| Formula | Space group | System | observed | Theory | Volume [Å³ per atom] |
|---|---|---|---|---|---|
| trigonal HfTaNb | P3m1, no. 156 | - | - | MACE-MPA-0 (machine-learned potential) | 19.5 |
| orthorhombic ordered SrMg0.25Zn0.75Ge | Imm2, no. 44 | - | - | PBEsol | 24.4 |
| tetragonal Ni6CoSi7 | P4/mmm, no. 123 | - | - | PET-OMat-S (machine-learned potential) | 11.2 |
| trigonal PtNbMoS6 | P3m1, no. 156 | - | - | rev-vdW-DF2 | 18.6 |
| orthorhombic LuVO3 | Pnma, no. 62 | at 10 GPa | - | PBEsol | 10.2 |
| monoclinic C2Cl6Zn | P2_1/c, no. 14 | at 2 GPa | - | MACE-MPA-0+D3(BJ) (machine-learned potential) | 22.3 |
| tetragonal Sn4HgSeTe4 | I4mm, no. 107 | - | - | r2SCAN+rVV10 | 30.0 |
| stibivanite (Sb2VO5) | C2/c | no spin | Sb2VO5 (C2/c): volume = 14.76 Å³/atom (diffraction) | vdW-DF | 16.5 |
| tetragonal PbGe4SiN8 | I-4, no. 82 | +0.8% uniaxial strain along [001] | - | PET-OMat-S (machine-learned potential) | 12.3 |
| tetragonal Sc6In2ON | P4/mmm, no. 123 | - | - | BLYP | 18.4 |
| tetragonal Ni3Al2 | P4/mbm, no. 127 | at 6 GPa | - | mBEEF | 11.5 |
| alpha-PbO2 | Pbcn, no. 60 | -2.4% uniaxial strain along [100] | unstrained PbO2 (Pbcn): volume = 13.49 Å³/atom (diffraction) | MACE-MPA-0 (machine-learned potential) | 14.4 |
| tetragonal Pb3HgTe4 | P4/mmm, no. 123 | at 2 GPa | - | SCAN | 31.3 |
| tetragonal Al2Co | I4_1/amd, no. 141 | - | - | SG4 | 13.6 |
| Hf2FePtSb2 | I-42d | -1.2% biaxial strain in the (001) plane | - | HSE06 | 19.4 |
| orthorhombic Rh2Al3 | Fddd, no. 70 | - | - | r2SCAN | 13.9 |
| trigonal Mn2Ir3Ge | P-3m1, no. 164 | at 6 GPa | - | PBEsol | 13.4 |
| tetragonal Ti4FeCu3 | P4/mmm, no. 123 | - | - | PBEsol | 13.6 |
| BaCuSO6 | P312 | - | - | r2SCAN | 12.9 |
| trigonal ordered In0.75Al0.25P0.5Sb0.5 | P3m1, no. 156 | - | - | PBEsol | 28.4 |
| cubic K2LiGaF6 | Fm-3m, no. 225 | - | - | PET-MAD-S 1.6 (machine-learned potential) | 12.5 |
| tetragonal MgLa2NiIn | P4/mmm, no. 123 | - | - | r2SCAN+SOC | 28.1 |
| B2 MgY | Pm-3m | - | volume = 27.20 Å³/atom (diffraction) | MACE-MPA-0 (machine-learned potential) | 27.6 |
| cubic HfPdNiAl | F-43m, no. 216 | - | - | LDA | 14.5 |